K4IBrCl2F4 (Amm2), -3% biaxial strain in the (001) plane
functional: PET-OMAD-S (machine-learned potential)
volume: 23.2 Å³ per atom

MoZr2 (C2/m)
functional: DFT-r2SCAN
volume: 20.2 Å³ per atom

Ti2Si (I4/mcm)
functional: vdW-DF3-opt1
volume: 15.2 Å³ per atom

CuNiRhHf (Pmmm), (001) biaxial strain, ε = +1.6%
functional: r²SCAN+rVV10
volume: 13.9 Å³ per atom

BiCu2In (Pmmn)
functional: DFT-PBEsol
volume: 19.4 Å³ per atom

Pb4GeSn3 (P-43m)
functional: DFT-HSE06
volume: 36.7 Å³ per atom

NiCo4 (Immm), (100) biaxial strain, ε = -1.2%
functional: PET-OMat-S (machine-learned potential)
volume: 10.6 Å³ per atom

Al2Ga2N3P (P3m1), (0001) biaxial strain, ε = -0.8%
functional: DFT-r2SCAN
volume: 12.6 Å³ per atom

LiFeF4 (Cmmm), +1.6% uniaxial strain along [100]
functional: MACE-MPA-0 (machine-learned potential)
volume: 12.1 Å³ per atom

K4HClBr2 (P2/m), (001) biaxial strain, ε = +2.25%
functional: DFT-r2SCAN
volume: 32.7 Å³ per atom

Au3Cu2Ca (P6/mmm)
functional: vdW-DF2
volume: 21.2 Å³ per atom

CsCl-type AuLi (Pm-3m), 1/1 SL
functional: DFT-PBEsol
volume: 14.3 Å³ per atom

AlB2-type VB2 (P6/mmm)
functional: DFT (LDA)
volume: 7.5 Å³ per atom
observed: volume 7.82 Å³/atom (diffraction)

ZnMgAg2As2 (P-4m2)
functional: HSE12s
volume: 20.4 Å³ per atom

HfZrPt4Ni2 (I4/mmm)
functional: PET-OMat-S (machine-learned potential)
volume: 15.4 Å³ per atom

4H-Ag (P63/mmc), -2% biaxial strain in the (0001) plane
functional: PET-OMAD-S (machine-learned potential)
volume: 16.2 Å³ per atom
observed: unstrained Ag (P63/mmc): volume 18.04 Å³/atom (diffraction)

GaInLa2O6 (R-3)
functional: MACE-MPA-0 (machine-learned potential)
volume: 13.2 Å³ per atom

NiCuMo2Ti8 (I4/mmm)
functional: EAM (force field)
volume: 16.2 Å³ per atom

Ti2TaN3 (R32)
functional: DFT-r2SCAN
volume: 10.1 Å³ per atom

ZnGe (Cmc2_1)
functional: DFT-PBEsol
volume: 19.7 Å³ per atom

CrB-type NiB, ε_[010] = -1.5%, uniaxial
functional: DFT-HSE06
volume: 7.8 Å³ per atom
observed: unstrained NiB (Cmcm): volume 8.02 Å³/atom (diffraction)

AuK5IBr3 (Cm)
functional: PET-OMAD-S (machine-learned potential)
volume: 36.9 Å³ per atom

NiB2 (P6_3/mmc)
functional: optB88-vdW
volume: 8.2 Å³ per atom

RbBrF2 (R-3m)
functional: r²SCAN-L
volume: 26.7 Å³ per atom

Al6P2AsSb3 (P3m1), (11-20) biaxial strain, ε = +1.5%
functional: r²SCAN+D3(BJ)
volume: 25.4 Å³ per atom

Bi2AsN (P4/mmm)
functional: PET-OMat-S (machine-learned potential)
volume: 22.6 Å³ per atom

4Hb-TaS2 (P63/mmc)
functional: vdW-DF3-opt1
volume: 18.7 Å³ per atom
observed: TaS2 (Fmm2): volume 35.06 Å³/atom (diffraction)

RhTa5 (P4/mmm), (001) biaxial strain, ε = +1%
functional: SCAN+rVV10
volume: 16.9 Å³ per atom

Au2MgF8 (C2/m), (001) biaxial strain, ε = -4.5%
functional: rVV10
volume: 13.2 Å³ per atom
observed: unstrained Au2MgF8 (P21/c): volume 14.02 Å³/atom (diffraction)

CGe2Si7 (R3m)
functional: PET-OMat-S (machine-learned potential)
volume: 19.0 Å³ per atom

TiSnSe2Te2 (P3m1)
functional: r²SCAN+D3(BJ)
volume: 27.2 Å³ per atom

PbZnLiNaSe4 (Pc)
functional: PET-OMat-S (machine-learned potential)
volume: 28.8 Å³ per atom